ordered Ge0.25Si0.75 in #156, (11-20)-oriented surface, H-terminated 11.7 Å slab by PBE => theoretical direct band gap 1.563 eV
Cs2FI in P4/mbm, (100) surface, 4.4 Å film by HSE06 => theoretical direct band gap 3.269 eV
ordered Mg0.25Zn0.75O in #8, (010)-oriented surface, slab thickness = 4.9 Å by PBE0@PBE => theoretical direct band gap 4.411 eV; vs experiment: Mg0.25Zn0.75O (alloy, P63mc): band gap 3.83 eV (film, optical absorption)
KF in Fm-3m, (001) surface, 8.1 Å film by PBE+D3 => theoretical direct band gap 5.229 eV; vs experiment: bulk KF (rocksalt, Fm-3m): band gap 10.7 eV
Ge4S2SeTe in #8, (010)-oriented surface, slab thickness = 9.9 Å by PBEsol => theoretical direct band gap 0.737 eV
AlY2ScO6 in #187, (11-20)-oriented surface, slab thickness = 3.5 Å by HSEsol => theoretical direct band gap 5.037 eV
o-HfO2 in #29, (100)-oriented surface, slab thickness = 5.3 Å by HSE06@PBE => theoretical direct band gap 5.917 eV; vs experiment: bulk HfO2 (phase not stated): smallest direct gap 5.9 eV
scheelite HfGeO4, (001)-oriented surface, slab thickness = 5.3 Å by HSE06@PBE => theoretical direct band gap 5.337 eV
M'-TaYO4 in #13 by PBEsol => theoretical direct band gap 4.369 eV; vs experiment: TaYO4 (C2/c): band gap 5.0 eV (transmittance)
Ge2Sb2Te5 in #8, (010)-oriented surface, slab thickness = 12.2 Å by HSE06 => theoretical direct band gap 0.826 eV; vs experiment: bulk Ge2Sb2Te5 (alloy, P-3m1): optical gap 0.57 eV (optical measurement)
chalcopyrite AlCuSe2 by PBEsol => theoretical direct band gap 0.949 eV; vs experiment: band gap 2.65 eV (chalcopyrite, 110 K)
Ge3SSeTe in #8 by HSE06@PBE => theoretical direct band gap 0.596 eV